Calculations on monoclinic Al2InScN4 [#10] (P = 2 GPa) with DD-r2SCANH yield a calculated minimum vertical band gap of 3.304 eV. Calculations on hexagonal BaSrNI [#187] with PBEsol yield a lowest zone-center optical phonon frequency (negative if imaginary) of 34.15 cm^-1, an average high-frequency dielectric constant of 6.025, a direction-averaged lattice contribution to the thermal conductivity at 300 K of 1.709 W/(m·K), a lattice contribution to the thermal conductivity normal to the c axis at 300 K of 1.910 W/(m·K), a c-axis lattice thermal conductivity at 300 K of 1.308 W/(m·K) and an isotropic average of the lattice thermal conductivity tensor at 300 K in the absence of isotopic disorder of 1.711 W/(m·K). Calculations on K2TiNbO6 [Fm-3m] with HSE06 yield a DOS within ~0.2 eV of EF of 0.398 states/eV per atom. Calculations on trigonal Pd2Pt [#164] with SevenNet-0 (machine-learned potential) yield a lowest zone-center optical phonon frequency (negative if imaginary) of 58.09 cm^-1. With r2SCAN, we obtain for Cs2SrMnBr6 [P-3m1] a net spin moment of 0.50 μB/atom. Calculations on hexagonal InY2 [#194] with PET-OMat-S (machine-learned potential) yield a V/N of 28.4 Å³ per atom. In experiments on InY2 (P63/mmc), the volume is 28.26 Å³/atom (diffraction). Calculations on Hg3ZnS2Te2 [Amm2] with LDA yield a V/N of 27.4 Å³ per atom. Calculations on tetragonal MgRb2SiTe4 [#121] with HSE06 (remark: without LO-TO splitting) yield a highest-frequency Γ mode without LO–TO splitting of 363 cm^-1.